Within SCAN+rVV10, AlIn2Zr [I4/mmm, no. 139] is found to have a ΔHf of -0.41 eV/atom.
Within LDA, Cu2Ti3 [I4/mmm, no. 139] is found to have a volume per atom of 13.8 Å³ per atom.
ZrIrCoAl [F-43m] was studied in PET-OMat-S (machine-learned potential), where its volume per atom equals 15.2 Å³ per atom.
Sc4PSe3 [Pm-3m, no. 221] (ε_biax = -1% in the (111) plane) was studied in r2SCAN (remark: doubtful), where its electronic DOS in a window of about ±0.2 eV centered on the Fermi energy equals 0.470 states/eV per atom.
Within PBEsol, dicopper tin trisulfide [Cc, no. 9] (external pressure of 3 GPa) (remark: without LO-TO splitting) is found to have a top zone-centre optical mode of 364 cm-1.
CGe2 [I41/amd, no. 141] was studied in PBEsol, where its calculated energy gap equals 0.00 eV.
Within PBEsol, SrKSb [P4/nmm, no. 129] (remark: doubtful) is found to have a mean high-frequency relative permittivity of 6.286 and a polarization-averaged long-wavelength refractive index of 2.507.
BiAs2PS6 [Pm] was studied in rVV10, where its Γ-point frequency of the computational cell's topmost phonon branch equals 435.9 cm-1.
Within optB88-vdW, 3R-NbS2 [R3m] (+1% biaxial strain in the (0001) plane) (remark: without LO-TO splitting) is found to have a top zone-centre optical mode of 373 cm-1. In experiments on unstrained NbS2 (3-layer polytype, R3m), the highest zone-centre phonon is 450 cm⁻¹ (Raman spectroscopy).
Within r2SCANh+SOC, orthorhombic cesium lead bromide is found to have a calculated direct gap Eg,dir of 3.398 eV.
Within PBEsol, LuSr2PO6 [Fm-3m, no. 225] (starting from the R-3 structure) (remark: without LO-TO splitting) is found to have a top zone-centre optical mode of 834 cm-1.
Within PBEsol, W4Zn3CaO16 [P2, no. 3] is found to have a lowest zone-centre optic mode frequency (negative when imaginary) of 63.45 cm-1, a mean high-frequency relative permittivity of 5.084 and a polarization-averaged long-wavelength refractive index of 2.255.